DFT results

brannerite-type MgV₂O₆ [#12]
functional: r2SCAN+D4
heat of formation: -2.7 eV/atom
measured: formation enthalpy = -2200 kJ/mol (298 K, Kubaschewski's thermochemical tables)

alpha-SnO [P4/nmm]
functional: r2SCAN meta-GGA
heat of formation: -1.4 eV/atom
measured: formation enthalpy = -280.7 kJ/mol (298 K)

K₂CuGa₃Se₆ [#15]
functional: revTPSS
heat of formation: -0.8 eV/atom

monazite NdPO₄
functional: GGA-PBEsol
heat of formation: -3.1 eV/atom
measured: formation enthalpy = -1965 kJ/mol (monazite, powder, 298.15 K, high temperature drop solution calorimetry)

delafossite CuInO2 [R-3m]
functional: optB86b-vdW
heat of formation: -1.2 eV/atom

wolframite-type MgWO₄
functional: r2SCAN, corrected for spin-orbit coupling
heat of formation: -2.6 eV/atom
measured: formation enthalpy = -345.2 kcal/mol (298 K)

MnGa₄ [#229]
functional: GGA-PBEsol
heat of formation: -0.2 eV/atom

cubic Laves phase NdIr₂
functional: GGA-PBE
heat of formation: -0.7 eV/atom
measured: formation enthalpy = -202.8 kJ/mol (powder, direct synthesis calorimetry)

3C-AlN
functional: optB86b-vdW
heat of formation: -1.6 eV/atom
measured: AlN (hexagonal, P63mc): formation enthalpy = -318 kJ/mol (298 K)

tetragonal rutile SnO₂
functional: MS2
heat of formation: -1.7 eV/atom
measured: formation enthalpy = -581 kJ/mol (tetragonal, 293 K)

α-CaSiN₂
functional: rVV10
heat of formation: -1.3 eV/atom

CdCl2-type MnCl₂
functional: PBE0
heat of formation: -1.6 eV/atom
measured: formation enthalpy = -481 kJ/mol (trigonal, 298 K)